Computed values

Crystal	Space group	Theory	Remark	Result	measured
AgNb3O8	Cm	DFT-HSE06	-	calculated band gap 3.2 eV	-
trigonal ordered Ge0.5Si0.5O2	#152	DFT-r2SCAN	-	conduction-band density-of-states effective mass 0.49 mₑ; effective density of states in the conduction band at 300 K 8.6e+18 cm⁻³; ΔE to next CB 1.23 eV; effective mass of holes 8.5 mₑ; density of states effective mass of holes 14 mₑ; effective DOS N_v (T = 300 K) 1.4e+21 cm⁻³	-
triclinic LaAg2MnCl8	#2	r²SCAN+U+rVV10 shifted to the HSE06 gap	-	calculated E_onset − E_g 0.08 eV; direct absorption edge (α = 10 μm⁻¹) 1.90 eV; maximum theoretical PV efficiency for a 0.5-micrometer-thick absorber (direct absorption only) 28.2 %	-
monoclinic BaNiNpO6	#5	r²SCAN+U	-	electron effective mass along a direction 7° from the reciprocal axis c* 30 mₑ; electron m* (∥ b) 34 mₑ	-
antifluorite Na2Po	-	r²SCAN+rVV10	-	V/N 34 Å3/atom	-
PbSn2Se3	P-3m1	r²SCAN+rVV10	-	mean atoms-in-molecules (AIM) basin volume for Pb 25.7 Å^3; mean atoms-in-molecules (AIM) basin volume for Sn 23.6 Å^3; mean atoms-in-molecules (AIM) basin volume for Se 30.7 Å^3	-
Sr2InSn	P21/m	DFT-r2SCAN	-	DOS(E_F) (with SOC) 0.45 per eV per atom	-
hexagonal Pd6Ge2Si	#189	DFT-r2SCAN	metallic, and in good metals electrons carry most of the heat	electronic contribution to the thermal conductivity (WF law, PBEsol, 300 K) 42 W/mK; Pugh ratio (K/G) 3.37; longitudinal wave speed c_L 4.91 km/s; v_t 2.26 km/s; average acoustic velocity 2.55 km/s; Debye temperature θ_D 310 K; κ_L,min 0.88 W/mK	-
tetragonal Sr2Ir4GaGe3	#115	DFT-r2SCAN	-	CIELAB lightness L* 77; CIELAB a* (+ red, − green) 4; CIE 1976 b* coordinate -1; C* 4	-
KAtBr4	I4/mcm	r²SCAN+rVV10	-	in-plane electron effective mass m*_ab 1.1 mₑ; electron effective mass along the c axis 0.35 mₑ	-
orthorhombic Sc2Au4Al3	#64	DFT-r2SCAN	-	(ρλ)_max (worst transport axis) 41.0 ×10⁻¹⁶ Ω m²	-
Zr4MoPd3	P4/mmm	DFT-r2SCAN	-	plasma frequency 4.47 eV; root-mean-square Fermi velocity 3.89 ×10⁵ m/s; product of electrical resistivity ρ and carrier mean free path λ 10.3 ×10⁻¹⁶ Ω m²; lowest plasma frequency ω_p 3.98 eV; largest principal plasma frequency 4.69 eV; ρλ product along the best axis 9.37 ×10⁻¹⁶ Ω m²	-
rhombohedral La2MgPdO6	#148	DFT-r2SCAN	-	hole eff. mass (ab plane) 3.5 mₑ; m_h* along c 2.2 mₑ	-
Cs3PaPu3Se8	R-3m	DFT-HSE06	-	calculated band gap 1.8 eV	-
monoclinic Cs3Sr2NpSe6	#12	r²SCAN+rVV10	-	calculated band gap 0.7 eV	-
BaSmFe2O5	P4/mmm	r²SCAN+U	-	average net Bader charge per Ba atom 1.57 e; average net Bader charge per Sm atom 2.18 e; average net Bader charge per Fe atom 1.59 e; average net Bader charge per O atom -1.38 e	-
triclinic VS2F5	#1	r²SCAN+U+rVV10	-	DOS at the Fermi level 0.40 per eV per atom	-
monoclinic PtVTe4	#10	r²SCAN+rVV10	-	V_zz at the V nucleus -6.34 ×10²¹ V/m²; EFG asymmetry parameter η at the V site 0.44; magnitude of e²qQ/h at the V site 7.97 MHz; highest nuclear quadrupole resonance frequency of vanadium 1.67 MHz	-
orthorhombic CaZn10In	#47	DFT-r2SCAN	-	plasma frequency 6.37 eV; root-mean-square Fermi velocity 9.51 ×10⁵ m/s; product of electrical resistivity ρ and carrier mean free path λ 12.4 ×10⁻¹⁶ Ω m²; lowest plasma frequency ω_p 5.82 eV; largest principal plasma frequency 6.81 eV; ρλ product along the best axis 11.2 ×10⁻¹⁶ Ω m²	-
monoclinic CaLaPdSn2	#12	DFT-r2SCAN	-	imaginary part of the interband dielectric function at 3 eV 10; imaginary part of the interband dielectric function at 5 eV 6.9	-
pyrochlore Er2Sn2O7	-	DFT-r2SCAN	-	modulus of rigidity (G) 106 GPa; E-modulus 268 GPa; negative ratio of transverse to axial strain 0.27; ρ 8.25 g/cm3; bulk modulus (K) 193 GPa; A^U 0.04	bulk modulus = 193.5 GPa (powder, ultrasonic resonance)
cubic MnIr3	#221	DFT-r2SCAN	-	σ_abs/V for a small spherical nanoparticle in water at λ = 400–700 nm 8.1 μm²/μm³; σ_abs/V for a small spherical nanoparticle in water at λ = 700–1350 nm 2.5 μm²/μm³	-
tetragonal LaAgNb2O7	#119	DFT-HSE06	-	calculated band gap 2.6 eV	-
SrZn2As2	P-3m1	DFT-r2SCAN	-	per-atom electron population of the occupied Zn(3d) states 10; Zn 3d-band center vs. VBM (occupied states) -7.35 eV; per-atom electron population of the occupied As(4s) states 1.8; As 4s-band center vs. VBM (occupied states) -10.94 eV; per-atom electron population of the occupied As(4p) states 4.8; As 4p-band center vs. VBM (occupied states) -2.66 eV	-
tetragonal Pd12CuIn3	#123	DFT-r2SCAN	-	Pd 4d PDOS at E_F (states/eV/Pd atom) 0.70; Cu 3d PDOS at E_F (states/eV/Cu atom) 0.19; In 5s PDOS at E_F (states/eV/In atom) 0.15; In 5p PDOS at E_F (states/eV/In atom) 0.16	-
orthorhombic Y3ZrP4	#65	DFT-r2SCAN	-	σ_abs/V for a small spherical nanoparticle in water at λ = 400–700 nm 12 μm²/μm³; σ_abs/V for a small spherical nanoparticle in water at λ = 700–1350 nm 9.5 μm²/μm³	-
monoclinic C7H4Ag3O5P	#14	r²SCAN+rVV10	-	distance to the convex hull 256 meV atom⁻¹; cohesive energy 5.07 eV per atom; ρ 3.98 g/cm3	-
monoclinic Y2IrO6	#14	r²SCAN shifted to the HSE06 gap	-	index of refraction at 7° to the a-axis for a wavelength of 589 nm 2.86; refractive index along the b axis at 589 nm 3.00; RI at 589 nm (close to the ab-plane normal) 3.36	-
orthorhombic La2PdCu3	#25	DFT-r2SCAN	-	CIELAB lightness L* 73; CIELAB a* (+ red, − green) 4; CIE 1976 b* coordinate -4; C* 6	-
monoclinic Fe2NbTe3	#11	r²SCAN+rVV10	-	per-atom electron population of the occupied Fe(3d) states 6.7; iron 3d band centre (filled states only, Fermi level at zero) -2.76 eV; per-atom electron population of the occupied Nb(4d) states 4.4; niobium 4d band centre (filled states only, Fermi level at zero) -2.64 eV; per-atom electron population of the occupied Te(5s) states 1.8; tellurium 5s band centre (filled states only, Fermi level at zero) -11.66 eV	-
C8H16Cl5NbO2	P-1	r²SCAN+rVV10 shifted to the HSE06 gap	-	direct absorption edge (α = 1 μm⁻¹) 3.57 eV; calculated E_onset − E_g 0.05 eV; direct absorption edge (α = 10 μm⁻¹) 4.07 eV; absorption coefficient at 589 nm from direct transitions 0.00 per μm; maximum theoretical PV efficiency for a 0.5-micrometer-thick absorber (direct absorption only) 0.9 %	-
C4H2BrIN2	Pnma	r²SCAN+rVV10	-	electron band mass 3.10 mₑ	-